Calculated properties

Pd2NiPtSi2 (P21/m), 2 + 2 superlattice; AM05; D(E) averaged from about 0.4 eV below to about 0.4 eV above EF 0.207 states/eV per atom
CaTiSb2 (R-3m); SCAN (remark: doubtful: it includes the strain energy of another functional's geometry); formation enthalpy -0.72 eV per atom
wolframite-type magnesium molybdate (P2/c); LDA+U; calculated energy gap 2.42 eV [lab value: MgMoO4 (C2/m): optical gap = 4.97 eV (the energy at which the edge's Urbach tails converge, from 100 to 500 K, by optical absorption, on a single crystal)]
ScAlTe3 (Imm2), 1 + 1 superlattice; mBJ (remark: doubtful); directional harmonic mean hole mass ⟨1/mh*⟩⁻¹ 5.309 m₀